Simulation summary

crystal; space group; theory; enthalpy of formation [eV atom⁻¹]; experiment
Sr2LaCoO5; #68; r2SCAN+U; -2.76; -
CuHfF2; #82; r²SCAN; -2.51; -
B19 TiNi; Pmma; r²SCAN; -0.38; TiNi (Pm-3m): formation enthalpy = -62.19 kJ/mol (solution calorimetry in liquid Al)
RuB3; P-6m2; r²SCAN; -0.16; -
Ge3Se4; #12; r2SCAN+rVV10; -0.26; -
TiSi3; #63; r²SCAN; -0.28; -
Ga2HfO5; #36; r²SCAN; -2.63; -
CaBi2ZrS6; #164; r²SCAN; -1.19; -
ordered RuSe0.5S1.5; #148; r2SCAN+rVV10; -0.65; -
MgP2; #36; r²SCAN; -0.40; -
CaAgCoF6; #9; r2SCAN+U; -2.64; -
Sr3O(O2)3; #193; r²SCAN; -1.76; -
In2W2O5; #2; r²SCAN; -1.64; -
HfMn4P2; #136; r²SCAN; -0.64; -
Zn2O(CN2); #115; r2SCAN+rVV10; -0.66; -
SrCaMoO5; #19; r²SCAN; -2.87; -
titanium(IV) carbonate; #14; r2SCAN+rVV10; -2.02; -
MgVO2; #166; r²SCAN; -2.60; -
Sb2SiSe5; Cmc21; r2SCAN+rVV10; -0.25; -
TiRuTeO7; P21/c; r2SCAN+rVV10; -1.71; -
Ta2OsSi; #86; r²SCAN; -0.53; -
IrSbTe4; #1; r2SCAN+rVV10; -0.18; -
SiAs2Se5; #2; r²SCAN; -0.28; -
NdHfAl2; #166; r²SCAN; -0.42; -